First-principles data

When ordered Ta₀.₅Nb₀.₅N (P-6) is calculated with PET-MAD-S 1.6 (machine-learned potential), the Hill-averaged shear modulus G_H is 214.6 GPa, the modulus of elasticity (Hill average) is 512.1 GPa, the highest Gamma-point phonon wavenumber of the calculated cell is 785.9 cm-1, the ΔE vs. P-62m order is -0.495 meV/atom, the polycrystalline Poisson's ratio ν (Hill average) is 0.193 and the longitudinal acoustic velocity (polycrystalline average) is 6.984 km s⁻¹.
When Al₃ScZn₂O₈ (R-3m) (biaxially strained by +1.6% in the (0001) plane) is calculated with WC, the atomic volume is 10.3 Å^3/atom.
When HfSSe (P3m1) (biaxially strained by -3% in the (0001) plane) is calculated with PBE+D3(BJ), the unit-cell edge length a is 3.550 Å, the unit-cell edge length c is 5.975 Å, the density ρ is 7.371 g/cc, the average nearest-neighbor distance is 2.561 Å, the minimum first-shell distance around Hf is 2.518 Å and the maximum first-shell bond length around hafnium is 2.648 Å.
We ran r2SCAN on a nanosheet of PtSnS₂Te₂ (remark: doubtful) and found that its ionization potential (IP) is 4.50 eV.
When HfSnO4 (Cmmm) (+1.6% biaxial strain in the (100) plane, other dimensions held) is calculated with PBE0@PBE, the calculated E_g (direct) is 4.391 eV.
When AlBN₂ (Cm) is calculated with PBE, the atomic volume is 8.8 Å^3/atom.
When Co₂TaAs₁₂ (C2/c) is calculated with PBE, the largest on-site spin moment is 0.000 μ_B.
We ran CHGNet 0.3.0 (machine-learned potential) on VTiO₄ (Imm2) and found that its atomic volume is 11.7 Å^3/atom.
We ran r2SCAN on AlGa₂PAs₂ (P3m1) and found that its harmonic mean of the directional hole effective masses is 0.182 m_0.
When AlAg (P-6m2) is calculated with PBE, the density of states within about 0.2 eV of the Fermi energy is 0.241 states/eV per atom and the avg. Fermi velocity v_F is 9.911 10⁵ m/s.
When SnMg₂GeN₄ (Pc) (biaxially strained by +1.5% in the (100) plane) is calculated with PBE, the harmonic mean of the directional hole effective masses is 0.486 m_0, the strain energy per atom is 4.797 meV/atom and the mean in-plane normal stress in the tension-positive convention is 3.911 GPa.
When Mn4InAlC2 (P-6m2) is calculated with PBE, the density ρ is 6.688 g/cc, the average nearest-neighbor distance is 2.174 Å, the unit-cell edge length a is 2.946 Å, the unit-cell edge length c is 12.74 Å and the mean Mn-site bond distance (CN = 3) is 1.986 Å.
We ran PBE+D3(BJ) on ordered Ge₀.₅Si₀.₅O₂ (C2) (biaxially strained by +1.5% in the (001) plane) and found that its electron band mass is 0.82 m_0.
We ran AM05 on fluorite-type Al2Cu (Fm-3m) (started as I4/mmm) and found that its atomic volume is 15.7 Å^3/atom. As measured, Al2Cu (I4/mcm) has a volume of 14.96 Å³/atom (diffraction).
When CoNb₄Si (P4/mcc) is calculated with PBEsol, the density of states within about 0.4 eV of the Fermi energy is 0.905 states/eV per atom.
We ran LDA on GeSi₅C₆ (P31m) (biaxially strained by +1% in the (10-10) plane) and found that its atomic volume is 10.5 Å^3/atom.
We ran PBEsol on stishovite (SiO₂) (P4₂/mnm) ([110]–[001] shear strain: +2.25%) and found that its strain energy per atom is 2.998 meV/atom and its shear component of the stress tensor is 5.434 GPa.
When Zn₄SSe₂Te (Pmm2) (+1% [100] uniaxial strain) is calculated with vdW-DF-cx, the atomic volume is 23.2 Å^3/atom.
We ran MACE-MPA-0 (machine-learned potential) on Ti₃CN₂ (P-3m1) (biaxially strained by +0.8% in the (0001) plane) and found that its strain energy per atom is 2.169 meV/atom and its mean in-plane normal stress in the tension-positive convention is 4.399 GPa.
When WTaSSe₃ (P3m1) is calculated with PBE+D3(BJ), the density of states within about 0.2 eV of the Fermi energy is 0.434 states/eV per atom.
We ran PET-OMat-S (machine-learned potential) on PtSrAs (P6₃/mmc) (-2.4% [1-100] uniaxial strain) and found that its atomic volume is 24.1 Å^3/atom.
When AlCo₂Si₂ (P-3m1) ([11-20]–[0001] shear strain: +3.38%) is calculated with MACE-MPA-0 (machine-learned potential), the strain energy per atom is 3.193 meV/atom and the shear component of the stress tensor is 2.443 GPa.
When MoW₂N₃ (Amm2) (biaxially strained by -1.5% in the (010) plane) is calculated with PBE, the atomic volume is 10.1 Å^3/atom.
We ran r²SCAN+rVV10 on ScB₅As₆ (Amm2) and found that its density of states within about 0.4 eV of the Fermi energy is 0.335 states/eV per atom.
We ran GFN1-xTB (tight binding) on ordered Si₀.₅Ge₀.₅ (Cm) (at 3 GPa) and found that its calculated E_g (direct) is 0.457 eV.
We ran PBEsol on BaGa2As2 (P21/c) and found that its harmonic mean of the directional hole effective masses is 0.419 m_0.
We ran r2SCAN on PbGeC₂ (P-4m2) and found that its electron band mass is 0.07 m_0.
When a sheet of ZrSeTe (+2% biaxial strain in its plane) is calculated with PW91, the ionization potential (IP) is 4.95 eV.
We ran PBE on Ni₂SrGe₂ (I4/mmm) (+1% [001] uniaxial strain) and found that its density of states within about 0.2 eV of the Fermi energy is 0.638 states/eV per atom, its strain energy per atom is 0.358 meV/atom and its uniaxial stress (tension positive) is 0.611 GPa.
We ran vdW-DF-cx on L11 CoPt (remark: not the ground state) and found that its atomic volume is 13.2 Å^3/atom. In the lab, CoPt (P4/mmm) shows a volume of 13.34 Å³/atom (diffraction).
We ran PBEsol on Cu2CdSnO4 (C2/m) (-2.4% biaxial strain in the (100) plane) and found that its unit-cell edge length a is 11.90 Å, its unit cell dimension b is 3.180 Å, its unit-cell edge length c is 5.770 Å, its density ρ is 6.510 g/cc, its average nearest-neighbor distance is 1.911 Å and its minimum first-shell distance around Sn is 2.039 Å.
We ran PBE+D3(BJ) on Nb₂O₅ (P2₁/m) (-2.4% [100] uniaxial strain) (remark: doubtful) and found that its electron band mass is 1.06 m_0. As measured, unstrained Nb2O5 (phase not stated) has an electron mass of 3 m_e (density-of-states).